First-principles data

compound	space group	functional	bulk modulus [GPa]	experiment
PrRhSi2	Cmcm	DFT-r2SCAN	125	-
Co3Ga4P6O24	P-1	r2SCAN+U	126	-
ScGa8V7O24	P-3m1	r2SCAN+U	214	-
HfZrTc2	Fm-3m	r2SCAN+rVV10	194	-
SmVO4	I41/a	DFT-r2SCAN	152	bulk modulus 133 GPa (powder, high-pressure XRD in methanol-ethanol-water)
bismuth ruthenate pyrochlore	-	DFT-PBEsol	194	-
GaCdAsS	R3m	r2SCAN+rVV10	68	-
Dy3SiS2	Immm	DFT-r2SCAN	88	-
PbBaGeO4	P212121	DFT-r2SCAN	53	-
Zn15HgSi8O40	P1	DFT-r2SCAN	96	-
BaBe2Si2O7	Pmn21	DFT-r2SCAN	93	-
CdCaO2	P4/mmm	r2SCAN+rVV10	135	-
zircon-type gadolinium vanadate	-	DFT-r2SCAN	134	bulk modulus 114.6 GPa (powder, ultrasonic measurements)
Li4Mn3O7	P-1	r2SCAN+U	109	-
SrSc2O	R-3m	DFT-r2SCAN	55	-
Ge3AsTe6	P21/m	r2SCAN+rVV10	29	-
MoScGe	I4/mmm	DFT-r2SCAN	136	-
TlCuHfSe3	Cmcm	r2SCAN+rVV10	46	-
L12 Ni3Sn	Pm-3m	DFT-r2SCAN	187	-
Ni3Fe7	C2/m	DFT-r2SCAN	186	-
Zn2Si2As3P	C2	r2SCAN+D4	83	-
BeCd4Te5	R3m	r2SCAN+rVV10	44	-
GaZn7La2	P-4m2	DFT-r2SCAN	77	-
Mo6InRbSe6	P-6	DFT-r2SCAN	36	-